Calculated properties

| Compound | Symmetry | lab value | Theory | Result |
|---|---|---|---|---|
| iron pyroborate | No. 1 | - | r²SCAN+U | occupation n_3d per Fe atom 6.2; DOS-weighted average of E − E_VBM over occupied Fe 3d states -3.50 eV; occupation n_2p per B atom 1.1; DOS-weighted average of E − E_VBM over occupied B 2p states -6.76 eV; occupation n_2p per O atom 5.1; DOS-weighted average of E − E_VBM over occupied O 2p states -4.96 eV |
| BaSr₂SnN | No. 123 | - | r²SCAN+rVV10 | N quadrupolar coupling magnitude 1.36 MHz; max. NQR freq. (N) 1.02 MHz |
| AcSI | R-3m | - | r²SCAN+rVV10 | in-plane (ab) electron effective mass 0.90 m0; electron effective mass along [001] 19 m0 |
| Pt₅AuP | No. 123 | - | r2SCAN | bulk modulus 231 GPa |
| FePd₂O₆ | No. 162 | - | r²SCAN+rVV10 | formation enthalpy -0.71 eV atom⁻¹ |
| K₂Sc(CO₃)(PO₄) | No. 11 | - | r²SCAN shifted to the HSE06 gap | refractive index n_b at 589 nm 1.52; n (λ = 589 nm, E nearly ⊥ bc) 1.57; 589 nm refractive index for polarization 4° off the c-axis 1.60 |
| LaNiAgP₂ | No. 129 | - | r2SCAN | volume-specific absorption cross-section σ_abs/V of a small sphere in H₂O (400–700 nm) 13 μm²/μm³; volume-specific absorption cross-section σ_abs/V of a small sphere in H₂O (700–1350 nm) 6.6 μm²/μm³ |
| Y₃As₂Te | No. 164 | - | r²SCAN+rVV10 | electric field gradient V_zz at As 1.10 ×10²¹ V/m²; η_Q(As) 0.00; As quadrupolar coupling magnitude 8.27 MHz; max. NQR freq. (As) 4.13 MHz; electric field gradient V_zz at Te 3.16 ×10²¹ V/m²; η_Q(Te) 0.00 |
| Ba3Ta2MoO9 | P-3m1 | - | r2SCAN | Curie temperature 423 K; mean-field ordering temperature 524 K; Weiss temperature θ_W 524 K; bandwidth of spin-wave excitations 203 meV |
| LiHI₃ | No. 2 | - | r²SCAN+rVV10 | electric field gradient V_zz at Li 0.048 ×10²¹ V/m²; η_Q(Li) 0.16; Li quadrupolar coupling magnitude 0.046 MHz; max. NQR freq. (Li) 0.023 MHz; electric field gradient V_zz at H 1.11 ×10²¹ V/m²; η_Q(H) 0.05 |
| 1T-CrTe2 | P-3m1 | - | r²SCAN+rVV10 | plasma energy ħω_p 4.31 eV; v_F,rms 6.55 ×10⁵ m/s; figure of merit ρ_0λ 17.9 ×10⁻¹⁶ Ω m²; minimum plasma frequency 3.39 eV; maximum plasma frequency 4.70 eV; product of bulk resistivity and mean free path (ρ_0λ) along the optimal axis 15.0 ×10⁻¹⁶ Ω m² |
| K₂ScGaF₆ | No. 225 | - | r2SCAN | formation enthalpy -3.20 eV atom⁻¹ |
| BaCaN | No. 156 | - | r²SCAN+rVV10 | volume-specific absorption cross-section σ_abs/V of a small sphere in H₂O (400–700 nm) 8.7 μm²/μm³; volume-specific absorption cross-section σ_abs/V of a small sphere in H₂O (700–1350 nm) 11 μm²/μm³ |
| Hf4VIn3 | P4/mmm | - | r2SCAN | mean atomic volume 20.8 A^3/atom |
| Cs₂K₂NaReO₆ | No. 12 | - | r²SCAN shifted to the HSE06 gap | direct absorption edge (α = 1 μm⁻¹) 3.96 eV; calculated absorption onset relative to the band gap 0.52 eV; direct absorption edge (α = 10 μm⁻¹) 4.20 eV; 589 nm absorption coefficient due to k-conserving transitions 0.00 per μm; photovoltaic efficiency limit of a 0.5 μm film from direct optical transitions 0.2 % |
| PdIn | No. 12 | PdIn (Pm-3m): formation enthalpy = -122.8 kJ/mol (powder, 320 K, liquid-tin solution calorimetry) | r2SCAN | formation enthalpy -0.57 eV atom⁻¹ |
| Au2ZnIn | P21/m | - | r2SCAN | formation enthalpy -0.20 eV atom⁻¹ |
| Hf₄FePd₁₅ | No. 123 | - | r2SCAN | first-neighbor distance r(Hf–Pd) 2.75 angstrom; first-neighbor distance r(Fe–Pd) 2.76 angstrom; shortest Pd–Pd distance 2.76 angstrom |
| TiSbO3Cl | C2/m | - | r²SCAN+rVV10 | electron effective mass m_e* along the b direction 0.80 m0; effective mass m_n* for electrons 4° away from the a axis 6.1 m0 |
| IrCdTlH₆ | No. 149 | - | r2SCAN | electric field gradient V_zz at Cd 22.6 ×10²¹ V/m²; η_Q(Cd) 0.00; electric field gradient V_zz at Tl -8.86 ×10²¹ V/m²; η_Q(Tl) 0.00; electric field gradient V_zz at H 1.26 ×10²¹ V/m²; η_Q(H) 0.18 |
| CaMgBi2 | P4/nmm | - | r²SCAN+rVV10 | λ_dip (reflectance) 720 nm; reflectivity at the dip wavelength 26 % |
| CoRuGaAl | No. 216 | - | r2SCAN | occupation n_3d per Co atom 8.0; DOS-weighted average of E − E_F over occupied Co 3d states -1.58 eV; occupation n_4d per Ru atom 7.7; DOS-weighted average of E − E_F over occupied Ru 4d states -2.40 eV; occupation n_4s per Ga atom 1.0; DOS-weighted average of E − E_F over occupied Ga 4s states -7.75 eV |
| YIn(PO₄)₂ | No. 119 | - | r2SCAN | m_e* (DOS) 0.54 m0; effective density of states in the conduction band at 300 K 1e+19 per cm³; energy difference between the first and second conduction bands 3.24 eV; hole effective mass m_p* 3.1 m0; hole DOS effective mass 4.4 m0; effective density of states for holes at T = 300 K 2.3e+20 per cm³ |
| Cs₃Nd₂ScTe₆ | No. 12 | - | r²SCAN+rVV10 | hole effective mass along a 0.37 m0; b-axis hole mass m_h,b 0.40 m0; out-of-plane hole effective mass (⊥ ab) 2.8 m0 |